DFT-PBE run on ZrN (10-10) surface [P6₃/mmc], 11.1 Å thin film finished: specific surface energy = 2.04 J m⁻²
DFT (LDA) run on Mo₂S₃Se [P2₁/m], ultrathin sheet, 3 ML finished: hole eff. mass (directional harmonic avg.) = 0.924 m_e
DFT (LDA) run on MoPtNi (100) surface [Imm2], 4.0 Å thin film (remark: doubtful: it includes the strain energy of another functional's geometry) finished: specific surface energy = 3.13 J m⁻²
DFT-PBEsol run on TiGeSi, (010) film, about 9 Å thick (on the ordered crystal's own axes), with V for the outermost Ge finished: calculated electronic band gap = 0.00 eV
DFT-PBEsol run on Cd₂Hg₃SeTe₄ [Imm2] finished: cell parameter a = 4.563 Å, unit-cell parameter b = 22.76 Å, c = 6.411 Å, calculated density = 7.064 g/cc, average nearest-neighbor distance = 2.754 Å, minimum interatomic distance = 2.672 Å
DFT-HSE06 run on alpha-SnSe, ultrathin sheet, 2 ML finished: ionization potential (IP) = 4.69 eV [experiment: SnSe (orthorhombic (GeS-type, Pnma)): ionisation energy = 4.92 eV ((100) face, XPS secondary cut-off)]
DFT-PBE run on NiPdGe₂ [Pmn2₁] finished: volume per atom = 15.2 Å^3/atom
DFT-PBE run on In₄NP₂Sb [P-4m2], As_P, 1 out of 8 finished: cell parameter a = 4.194 Å, c = 11.69 Å, mean distance between the dopant and its 4 nearest neighbours = 2.640 Å, lattice volume change on a per-atom basis = 0.703 %
SevenNet-l3i5 (machine-learned potential) run on Al2InGaO6 [R3] finished: bulk modulus B = 193 GPa
rSCAN run on 211 MAX phase V₂AlC finished: DOS within ~0.4 eV of EF = 0.519 states/eV per atom
RPBE run on MgZnO₂ (010) surface [C2/m], 4.5 Å thin film (remark: doubtful: it includes the strain energy of another functional's geometry) finished: specific surface energy = 1.95 J m⁻²
DFT-PBE run on Al₃GaN₄ [Pm-3m], neutral N_Al, relative to the pure elements, supercell of 32 atoms (remark: doubtful: it includes the strain energy of another functional's geometry) finished: defect formation energy = 8.80 eV